DFT results

Compound, Symmetry, Functional, Volume [Å³/atom], experimental value
orthorhombic La2OS2, "Pnma, orthorhombic", GGA-PBEsol, 22, -
trigonal ScAl2Ga3As6, "P31m, trigonal", GGA-PBEsol, 24, -
orthorhombic barium carbonate (BaCO3), "Pnma, orthorhombic", LDA, 14, volume 15.19 Å³/atom (diffraction)
monoclinic ordered In0.5Ga0.5P0.5Sb0.5, "Cm, monoclinic", PET-OMAD-S (machine-learned potential), 27, -
trigonal InGaAlSb3, "P3m1, trigonal", MACE-MPA-0 (machine-learned potential), 32, -
cubic ordered Sc0.25Al0.75N, "Pm-3m, cubic", GGA-PBE, 9, -
gray tin (elemental tin), -, GFN1-xTB (tight binding), 34, volume 34.19 Å³/atom (diffraction)
rhombohedral ordered ZnSn0.5Ge0.5O3, "R3, rhombohedral", MACE-MPA-0+D3(BJ) (machine-learned potential), 11, -
tetragonal PrNi2B2C, "I4/mmm, tetragonal", GGA-PBEsol, 11, -
rhombohedral PbMgSeTe, "R3m, rhombohedral", PET-MAD-S 1.6 (machine-learned potential), 28, -
rhombohedral GeSb2Se2Te2, "R3m, rhombohedral", rev-vdW-DF2, 28, -
monoclinic Si8Ge3C, "Pm, monoclinic", GFN1-xTB (tight binding), 20, -
monoclinic ordered W0.5Mo0.5CS, "Cm, monoclinic", LDA, 12, -
CsCl-type iron monoaluminide, -, SevenNet-l3i5 (machine-learned potential), 12, volume 12.32 Å³/atom (diffraction)
monoclinic LuZrPt4, "C2/m, monoclinic", GGA-PBE, 18, -
C11b FeAl2, -, MACE-MPA-0 (machine-learned potential), 12, -